DFT results

[RPBE] two layers of pseudomorphic Cu on Co(0001) (remark: the added element's arrangement is assumed): work function φ = 4.7 eV
[RPBE//rev-vdW-DF2] TiSi (titanium monosilicide) [Pnma], (101) slab, outer planes as cut: Si/TiSi/Ti/Ti at depths of 0.0/0.4/1.4/1.8 Å, axes: 6.5 × 3.6 × 5.0 Å (remark: not checked against measurements): work function φ = 4.5 eV
[r2SCAN+rVV10//rev-vdW-DF2] Al3Sc (scandium trialuminide) [Pm-3m], (211) slab, outer planes as cut: AlSc/Al2/AlSc/Al2 at depths of 0.0/0.8/1.7/2.5 Å (remark: not checked against measurements): work function φ = 4.0 eV
[RPBE on rescaled PBEsol geometries] RuAl (ruthenium aluminide) [Pm-3m], (5 5 -1) free surface, off-axis (110), non-reconstructed, step termination of second-lowest PBEsol energy at midpoint μ, min. coordination 7 at Ru, Al deficiency of 0.5 atoms/period after accounting for bulk and terraces (remark: not checked against measurements): work function φ = 4.6 eV
[r2SCAN+rVV10//rev-vdW-DF2] Ni2Si [Pnma], (111) surface, outer planes as cut: Ni2/Si/Si/Ni at depths of 0.0/0.2/0.4/1.0 Å, axes: 5.0 × 3.7 × 7.0 Å (remark: not checked against measurements): work function φ = 4.7 eV [experiment: Ni2Si (Pnma): work function 4.94 eV]
[r2SCAN+rVV10//rev-vdW-DF2] VSi2 [P6222], (10-13) surface, outer planes as cut: Si2/Si/V2/Si at depths of 0.0/0.3/0.6/1.0 Å (remark: not checked against measurements): work function φ = 4.9 eV [experiment: VSi2 (P6222): work function 3.2 eV (298 K)]
[r2SCAN+rVV10//rev-vdW-DF2] IrSi (iridium monosilicide) [Pnma], (001) slab, outer planes as cut: Ir/Si/Si/Ir at depths of 0.0/0.9/1.7/2.6 Å, axes: 5.6 × 3.3 × 6.3 Å (remark: not checked against measurements): work function φ = 5.0 eV [experiment: IrSi (Pnma): work function 5.08 eV (photoemission in UHV)]
[optB88-vdW//rev-vdW-DF2] NiSi (nickel monosilicide) [Pnma], (101) slab, outer planes as cut: Si/Si/Si/Ni at depths of 0.0/0.7/1.4/1.5 Å, axes: 5.2 × 3.4 × 5.6 Å (remark: not checked against measurements): work function φ = 5.1 eV [experiment: NiSi (Pnma): work function 4.82 eV]
[LDA on rescaled PBEsol geometries] Ru (ruthenium) [P6_3/mmc], (30-31) slab, vicinal, unreconstructed, terrace plane: (10-10), terrace termination: short d_12, edge termination: lowest PBEsol energy, min. CN: 8 (Ru) (remark: not checked against measurements): work function φ = 5.2 eV [experiment: Ru (hcp, P63/mmc): work function 4.8 eV (polycrystal)]
[DFT-r2SCAN] Ir (iridium) [Fm-3m], cleavage along a (111) plane decorated with H interstitials, 1 H per 4 primitive in-plane unit cells (planar density 3.91 × 10¹⁴ cm⁻²), electrically neutral cell, cleaved between layers initially 2.22 Å apart, H on the relaxed fracture surface: work function φ (of the face with H) = 5.5 eV
[DFT-PBEsol] one layer of pseudomorphic Rh on Cu(111) (remark: the added element's arrangement is assumed): work function φ = 5.5 eV
[r2SCAN+rVV10//rev-vdW-DF2] TiSi2 (titanium disilicide) [Fddd], (111) slab, outer planes as cut: Si/Ti/Ti/Si at depths of 0.0/0.3/1.3/1.6 Å, axes: 4.8 × 8.3 × 8.5 Å (remark: not checked against measurements): work function φ = 4.2 eV [experiment: TiSi2 (Fddd): work function 3.95 eV]
[rev-vdW-DF2] RhSi (rhodium silicide) [Pnma], (110) slab, outer planes as cut: Si/Si/Rh/Rh at depths of 0.0/0.4/0.8/0.9 Å, axes: 5.6 × 3.1 × 6.4 Å (remark: not checked against measurements): work function φ = 4.8 eV
[r2SCAN+rVV10//rev-vdW-DF2] Rh2Si(001) surface [Pnma], outer planes as cut: Rh/Si/Rh/Rh at depths of 0.0/0.7/0.9/2.0 Å, axes: 5.5 × 3.9 × 7.4 Å (remark: not checked against measurements): work function φ = 4.7 eV
[DFT-r2SCAN] Be (beryllium) [P6_3/mmc], (10-11) slab, 15.5 Å slab model cut between planes separated by 1.43 Å, atomic positions optimized in a (1×1) cell: work function φ = 5.1 eV [experiment: Be (hcp, P63/mmc): work function 4.98 eV]
[DFT-PBEsol] Ag(110) single-crystal surface: work function φ = 4.3 eV
[rev-vdW-DF2] VAl3 (vanadium trialuminide) [I4/mmm], (213) slab, outer planes as cut: V/Al/Al/Al at depths of 0.0/0.4/0.7/1.1 Å, axes: 3.8 × 3.8 × 8.3 Å (remark: not checked against measurements): work function φ = 4.2 eV
[RPBE//rev-vdW-DF2] WSi2 (tungsten disilicide) [I4/mmm], (102) slab, outer planes as cut: Si/W/Si/Si at depths of 0.0/0.4/0.8/1.2 Å, axes: 3.2 × 3.2 × 7.9 Å (remark: not checked against measurements): work function φ = 4.6 eV [experiment: WSi2 (I4/mmm): work function 4.7 eV (approximate mid-value of reported values)]
[LDA on rescaled PBEsol geometries] Mo [Im-3m], (320) surface, unreconstructed, vicinal to (110) (remark: not checked against measurements): work function φ = 4.6 eV [experiment: Mo (Im-3m): work function 4.28 eV (average of widely scattered measurements)]
[r2SCAN+rVV10//rev-vdW-DF2] HfSi [Pnma], (111) surface, outer planes as cut: Si/Si/Hf/Si at depths of 0.0/0.4/1.0/1.2 Å, axes: 6.9 × 3.8 × 5.2 Å (remark: not checked against measurements): work function φ = 4.7 eV
[rev-vdW-DF2] CoSi (cobalt monosilicide) [P2_13], (210) slab, outer planes as cut: CoSi/CoSi/CoSi/Si at depths of 0.0/1.4/1.6/1.7 Å (remark: not checked against measurements): work function φ = 4.6 eV [experiment: CoSi (P213): work function 4.87 eV (polycrystal)]
[optB88-vdW//rev-vdW-DF2] NbSi2 [P6422], (10-12) surface, outer planes as cut: Si/NbSi/Nb/NbSi at depths of 0.0/0.4/0.8/1.3 Å (remark: not checked against measurements): work function φ = 4.4 eV [experiment: NbSi2 (P6222): work function 4.19 eV (298 K)]
[rev-vdW-DF2] CuAl(110) surface [C2/m], outer planes as cut: Al/Cu/Cu/Cu at depths of 0.0/0.2/0.6/1.0 Å, axes: 12.1 × 4.1 × 6.9 Å (remark: not checked against measurements): work function φ = 4.6 eV
[LDA on rescaled PBEsol geometries] Pb [Fm-3m], (111) surface, unreconstructed (remark: not checked against measurements): work function φ = 4.0 eV [experiment: work function 3.8 eV ((111) face, 78 K, constant-current STS of field emission resonances)]
[rev-vdW-DF2] CuAl2 (copper dialuminide) [I4/mcm], (211) slab, outer planes as cut: Al/Al/Al/Al at depths of 0.0/0.3/0.4/0.7 Å, axes: 6.0 × 6.0 × 4.9 Å (remark: not checked against measurements): work function φ = 4.3 eV
[RPBE on rescaled PBEsol geometries] MoSi2 (molybdenum disilicide), (1 1 -1) free surface, C11b structure, unreconstructed, vicinal to (110), lowest-energy edge termination in PBEsol at midway chemical potentials, whose least coordinated atom is Si with 5 neighbours, with 1 more Si atom per period than the crystal and its terraces would have (remark: not checked against measurements): work function φ = 4.2 eV
[DFT-PBEsol] Ta (tantalum) [Im-3m], (9 9 -2) free surface, miscut from (110), without reconstruction (remark: not checked against measurements): work function φ = 4.5 eV
[RPBE//rev-vdW-DF2] PtSi (platinum silicide) [Pnma], (111) slab, outer planes as cut: Pt/Si/Si/Pt at depths of 0.0/0.1/0.2/0.3 Å, axes: 5.7 × 3.6 × 6.0 Å (remark: not checked against measurements): work function φ = 4.6 eV [experiment: PtSi (Pnma): work function 5.4 eV (300 K)]
[RPBE//rev-vdW-DF2] Ti5Si3 (pentatitanium trisilicide) [P6_3/mcm], (10-10) slab, outer planes as cut: Ti2/Ti2/Si2/Si2 at depths of 0.0/0.5/0.9/2.3 Å (remark: not checked against measurements): work function φ = 3.5 eV [experiment: Ti5Si3 (P63/mcm): work function 3.71 eV]
[r2SCAN+rVV10//rev-vdW-DF2] WAl5(10-10) surface [P6_322], outer planes as cut: Al3W/Al3W/Al4/AlW at depths of 0.0/1.4/2.8/4.2 Å (remark: not checked against measurements): work function φ = 4.2 eV
[optB88-vdW//rev-vdW-DF2] ZrSi2 (zirconium disilicide) [Cmcm], (021) slab, outer planes as cut: Si/Si/Si/Si at depths of 0.0/0.4/1.3/1.6 Å, axes: 3.7 × 14.8 × 3.7 Å (remark: not checked against measurements; the surface reconstructs far from this termination): work function φ = 4.9 eV [experiment: ZrSi2 (Cmcm): work function 3.8 eV (298 K)]
[rev-vdW-DF2] TiN(111), with a full layer of O in the places of the next N, and H on one O in three (remark: an idealized termination): work function φ = 3.9 eV